First-principles data

Task: estimate the PET-OMat-S (machine-learned potential) result for a neutral H interstitial in Sc2AlN3 in P2/m (relative to the pure elements, supercell of 24 atoms).
Answer: formation energy 1.03 eV

Task: estimate the DFT-PBE result for an ultrathin sheet of Sr2PbSn3O6 (remark: doubtful: the cell and its end members may not have kept one structure).
Answer: energy of mixing from PbSnO2 and SrSnO2 as such sheets -18.63 meV/atom

Task: estimate the PBE+D3(BJ) result for an ultrathin sheet of WMoSSe3 in Cm (1-layer).
Answer: hole mass (harmonic mean over directions) 0.551 m_e

Q: What does DFT (LDA) give for alpha-GeSe in Pnma?
A: The volume is 21.3 Å³/atom.
As measured, GeSe (Pnma) has a volume of 22.91 Å³/atom (diffraction).

Task: estimate the DFT-PBEsol result for a (11-20)-oriented GaAlNAs surface in P3m1 (5.3 Å thin film).
Answer: electron affinity 4.21 eV

Task: estimate the PBE+D3(BJ) result for an ultrathin sheet of tetradymite-type Sb2SeTe2 (1-layer).
Answer: cleavage energy 0.46 J/m2

Task: estimate the PBE+D3(BJ) result for the (110) surface of rock-salt CaTe in Fm-3m (6.7 Å film).
Answer: ionization potential 3.92 eV

Task: estimate the DFT-r2SCAN result for a (110)-oriented zinc-blende tantalum carbide surface (10.1 Å thin film).
Answer: density of states within about 0.2 eV of the Fermi level 0.345 states/eV per atom